Task: estimate the r²SCAN result for the (105) surface of LuRu2Si2 in I4/mmm.
Answer: work function Φ 3.91 eV

Task: estimate the r²SCAN result for the (001) surface of NiPtP6 in C2/m.
Answer: work function Φ 5.29 eV

Q: What does r²SCAN give for the (211) surface of B2 CuBe?
A: The work function Φ is 4.48 eV.

Q: What does r²SCAN give for the (310) surface of Ti4NbOs in C2/m?
A: The work function Φ is 4.23 eV.

Q: What does r²SCAN give for the (20-1) surface of Hf2Zr6C5O4 in C2/m?
A: The work function Φ is 3.04 eV.

Task: estimate the r²SCAN result for the (100) surface of AlRuO4 in I4_1md.
Answer: work function Φ 6.69 eV

Task: estimate the r²SCAN result for the (101) surface of Pt2PdSi in Pnma.
Answer: work function Φ 4.92 eV

Task: estimate the r²SCAN result for the (07-72) surface of ScTi6Ru7 in R-3.
Answer: work function Φ 3.67 eV

Task: estimate the r²SCAN result for the (010) surface of RhNbO4 in Cmmm.
Answer: work function Φ 5.53 eV

Task: estimate the r²SCAN result for the (110) surface of MnAlSi in P4/nmm.
Answer: work function Φ 4.14 eV

Task: estimate the r²SCAN result for the (51-2) surface of WAl3 in C2/m.
Answer: work function Φ 4.53 eV

Task: estimate the r²SCAN result for the (0001) surface of Ni2Tl2Ga in P-3m1 (no spin).
Answer: work function Φ 4.19 eV

Task: estimate the r²SCAN result for the (112) surface of Ac2Au in Pnma.
Answer: work function Φ 2.99 eV

Q: What does r2SCAN+rVV10 give for the (10-17) surface of Y2C electride?
A: The work function Φ is 2.94 eV.
Experiment gives Y2C (R-3m) a work function of 2.9 eV (polycrystal, photoelectron spectroscopy).

Task: estimate the r²SCAN result for the (210) surface of Sc3Ni in Pnma (spin-restricted).
Answer: work function Φ 3.17 eV

Task: estimate the r²SCAN result for the (101) surface of Ti4WGe3 in I4/mcm.
Answer: work function Φ 3.95 eV

Task: estimate the r²SCAN result for the (112) surface of VNiB3 in Pmma (spin-restricted).
Answer: work function Φ 4.89 eV

Q: What does r²SCAN give for the (010) surface of ZrSn2 in Fddd?
A: The work function Φ is 4.42 eV.

Q: What does r²SCAN give for the (001) surface of TiNiCu2 in Pmmn (spin-restricted)?
A: The work function Φ is 4.56 eV.

Task: estimate the r²SCAN result for the (061) surface of Fe2SiB2 in Cmmm.
Answer: work function Φ 4.87 eV

Q: What does r²SCAN give for the (10-14) surface of Ta3C in R-3m?
A: The work function Φ is 4.44 eV.

Q: What does r²SCAN give for the (021) surface of Hf2ZrN in Cmmm?
A: The work function Φ is 3.32 eV.

Q: What does r²SCAN give for the (101) surface of SrCoGa6 in P4/mmm (spin-restricted)?
A: The work function Φ is 3.19 eV.

Task: estimate the r²SCAN result for the (10-10) surface of LuSc2N in P6_3/mmc.
Answer: work function Φ 3.07 eV